We ran r²SCAN on ordered Ta0.5Nb0.5N (Imm2) and found that its wavenumber of the lowest-lying optical phonon at the Brillouin zone centre (negative if imaginary) is 194.2 cm-1.
We ran r²SCAN on CsCl-type AlNi (under biaxial strain of +1.5% in the (001) plane) and found that its wavenumber of the lowest-lying optical phonon at the Brillouin zone centre (negative if imaginary) is 302.8 cm-1.
When hcp Fe (P63/mmc) (under biaxial strain of +0.5% in the (0001) plane) is calculated with PET-MAD-S 1.6 (machine-learned potential), the wavenumber of the lowest-lying optical phonon at the Brillouin zone centre (negative if imaginary) is 246.3 cm-1.
When TiGeO4 (Cmmm) (under biaxial strain of -2% in the (100) plane) is calculated with PBE, the wavenumber of the lowest-lying optical phonon at the Brillouin zone centre (negative if imaginary) is 49.54 cm-1 and the average electronic part of the relative permittivity is 5.881.
When SnZrBa4O8 (C2/m) is calculated with SevenNet-0 (machine-learned potential), the wavenumber of the lowest-lying optical phonon at the Brillouin zone centre (negative if imaginary) is 68.54 cm-1.
When Sn2CsPCl6 (P4/mmm) is calculated with PET-OMAD-S (machine-learned potential), the wavenumber of the lowest-lying optical phonon at the Brillouin zone centre (negative if imaginary) is -40.85 cm-1.
We ran PBEsol on CoF2 (P42/mnm) (under biaxial strain of -0.8% in the (001) plane) (remark: doubtful) and found that its wavenumber of the lowest-lying optical phonon at the Brillouin zone centre (negative if imaginary) is 70.80 cm-1.
We ran r²SCAN on hcp Pd (under biaxial strain of -2% in the (10-10) plane) and found that its wavenumber of the lowest-lying optical phonon at the Brillouin zone centre (negative if imaginary) is 54.50 cm-1.
When ordered Sn0.5Ge0.5Se (R-3m) (+3.6% [11-20] uniaxial strain) is calculated with PET-OMat-S (machine-learned potential), the wavenumber of the lowest-lying optical phonon at the Brillouin zone centre (negative if imaginary) is -95.95 cm-1.
When Sc2BaSi2 (P4mm) is calculated with PET-OMAD-S+D3(BJ) (machine-learned potential), the wavenumber of the lowest-lying optical phonon at the Brillouin zone centre (negative if imaginary) is 69.72 cm-1.
We ran PBE on ordered Si0.5Ge0.5 (P-3m1) (under biaxial strain of +1.6% in the (11-20) plane) and found that its wavenumber of the lowest-lying optical phonon at the Brillouin zone centre (negative if imaginary) is 80.86 cm-1.
When LiAu2SbI6 (P4/m) is calculated with PBE+D3(BJ), the wavenumber of the lowest-lying optical phonon at the Brillouin zone centre (negative if imaginary) is -69.68 cm-1.
When ordered Ge0.25Si0.75O2 (Pmmm) (shear strain of +1.5% between the [001] and [100] directions) is calculated with PBEsol, the wavenumber of the lowest-lying optical phonon at the Brillouin zone centre (negative if imaginary) is 192.5 cm-1.
When ordered Hf1.5Ti0.5AlC (P3m1) is calculated with PET-MAD-S 1.6 (machine-learned potential), the wavenumber of the lowest-lying optical phonon at the Brillouin zone centre (negative if imaginary) is 61.46 cm-1.
When AlCdHg4Sr2 (R-3m) is calculated with PBE, the wavenumber of the lowest-lying optical phonon at the Brillouin zone centre (negative if imaginary) is 20.05 cm-1.
When SnF2 (P41212) (+2% biaxial strain in the (110) plane, other dimensions held) is calculated with PBE, the wavenumber of the lowest-lying optical phonon at the Brillouin zone centre (negative if imaginary) is 25.85 cm-1, the average electronic part of the relative permittivity is 3.105 and the direction-averaged n(0) is 1.762.
We ran r²SCAN+D3(BJ) on antifluorite K2Se (Fm-3m) and found that its wavenumber of the lowest-lying optical phonon at the Brillouin zone centre (negative if imaginary) is 128.4 cm-1.
We ran PET-OMAD-S+D3(BJ) (machine-learned potential) on HfSrSb2Te2 (P4mm) (under biaxial strain of -1.5% in the (100) plane) and found that its wavenumber of the lowest-lying optical phonon at the Brillouin zone centre (negative if imaginary) is 60.90 cm-1.
When SrCaSn2O6 (P4/mmm) is calculated with PBE, the wavenumber of the lowest-lying optical phonon at the Brillouin zone centre (negative if imaginary) is -127.0 cm-1.
We ran SevenNet-l3i5 (machine-learned potential) on K2BiNbO6 (Fm-3m) and found that its wavenumber of the lowest-lying optical phonon at the Brillouin zone centre (negative if imaginary) is 46.90 cm-1.
We ran GFN1-xTB (tight binding) on a freestanding sheet of WSSe (biaxial strain ε_∥ = -0.8%) and found that its wavenumber of the lowest-lying optical phonon at the Brillouin zone centre (negative if imaginary) is 214.3 cm-1.
We ran PBEsol on MgO (P63/mmc) and found that its wavenumber of the lowest-lying optical phonon at the Brillouin zone centre (negative if imaginary) is -35.27 cm-1 and its average electronic part of the relative permittivity is 2.667. Experiment gives MgO (rocksalt, Fm-3m) an electronic permittivity of 2.95 (single crystal, 295 K, infrared reflectance).
When K4Ag2AsBi (Amm2) ((001) biaxial strain, ε_∥ = +3%, ε_⊥ = 0) is calculated with PBEsol, the wavenumber of the lowest-lying optical phonon at the Brillouin zone centre (negative if imaginary) is 44.82 cm-1.
When NiPtW2 (Pmmm) is calculated with r²SCAN, the wavenumber of the lowest-lying optical phonon at the Brillouin zone centre (negative if imaginary) is 86.54 cm-1.
When cubic ZrO2 (Fm-3m) (at 16 GPa) is calculated with PBEsol, the wavenumber of the lowest-lying optical phonon at the Brillouin zone centre (negative if imaginary) is 306.2 cm-1.
We ran PBEsol on ordered Sn0.25Si0.5Ge0.25O2 (C2) (+2.4% [010] uniaxial strain) and found that its wavenumber of the lowest-lying optical phonon at the Brillouin zone centre (negative if imaginary) is 62.41 cm-1.
We ran PET-MAD-S 1.6 (machine-learned potential) on a freestanding sheet of SnTaS4 and found that its wavenumber of the lowest-lying optical phonon at the Brillouin zone centre (negative if imaginary) is 42.75 cm-1.
When a freestanding sheet of GaSbSe3 is calculated with PBEsol, the wavenumber of the lowest-lying optical phonon at the Brillouin zone centre (negative if imaginary) is 18.29 cm-1.
We ran MACE-MPA-0+D3(BJ) (machine-learned potential) on BiPSTe2 (R3m) and found that its wavenumber of the lowest-lying optical phonon at the Brillouin zone centre (negative if imaginary) is -51.72 cm-1.
When B2 W0.5Mo0.5 (Pm-3m) ((001) biaxial strain, ε_∥ = +1.5%, ε_⊥ = 0) is calculated with PET-MAD-S 1.6 (machine-learned potential), the wavenumber of the lowest-lying optical phonon at the Brillouin zone centre (negative if imaginary) is 168.7 cm-1.
When BaCaLaAsO6 (F-43m) is calculated with MACE-MPA-0 (machine-learned potential), the wavenumber of the lowest-lying optical phonon at the Brillouin zone centre (negative if imaginary) is -157.6 cm-1.
When HfB2 (P6/mmm) (at the lattice parameters of NbB2) is calculated with PBE, the wavenumber of the lowest-lying optical phonon at the Brillouin zone centre (negative if imaginary) is 482.3 cm-1.